Q: What does r²SCAN give for monoclinic Cs₄ZnBeSn₂Te₈ in Cc, No. 9 (temperature: 300)?
A: The lattice thermal conductivity κ_L in the c direction at room temperature from the phonon BTE with the r2SCAN functional is 0.17 W m⁻¹ K⁻¹.

Task: estimate the r²SCAN+rVV10 result for rhombohedral AlSiSe in R-3m, No. 166 (temperature: 300).
Answer: lattice thermal conductivity κ_L in the c direction at room temperature from the phonon BTE with the r2SCAN functional 1.95 W m⁻¹ K⁻¹

Q: What does r²SCAN give for Cu3Hg2Ga3Ge4Te16 in P-4 (temperature: 300)?
A: The lattice thermal conductivity κ_L in the c direction at room temperature from the phonon BTE with the r2SCAN functional is 1.64 W m⁻¹ K⁻¹.

Q: What does r²SCAN give for ilmenite-type MgGeO₃ (temperature: 300)?
A: The lattice thermal conductivity κ_L in the c direction at room temperature from the phonon BTE with the r2SCAN functional is 14.68 W m⁻¹ K⁻¹.

Task: estimate the r²SCAN result for wurtzite CdTe (temperature: 300).
Answer: lattice thermal conductivity κ_L in the c direction at room temperature from the phonon BTE with the r2SCAN functional 5.09 W m⁻¹ K⁻¹
Measurements on CdTe (F-43m) find a thermal conductivity of 7.5 W/(m K) (300 K).

Q: What does r²SCAN give for Ag2BeGeTe4 in I-4 (temperature: 300)?
A: The lattice thermal conductivity κ_L in the c direction at room temperature from the phonon BTE with the r2SCAN functional is 1.55 W m⁻¹ K⁻¹.

Task: estimate the r²SCAN+rVV10 result for tetragonal Hg₃ZnS₄ in I-42m, No. 121 (temperature: 300).
Answer: lattice thermal conductivity κ_L in the c direction at room temperature from the phonon BTE with the r2SCAN functional 0.40 W m⁻¹ K⁻¹

Q: What does r²SCAN+rVV10 give for trigonal Tl₂SrSb₄Si₄O₂₀ in P-31m, No. 162 (temperature: 300)?
A: The lattice thermal conductivity κ_L in the c direction at room temperature from the phonon BTE with the r2SCAN functional is 0.50 W m⁻¹ K⁻¹.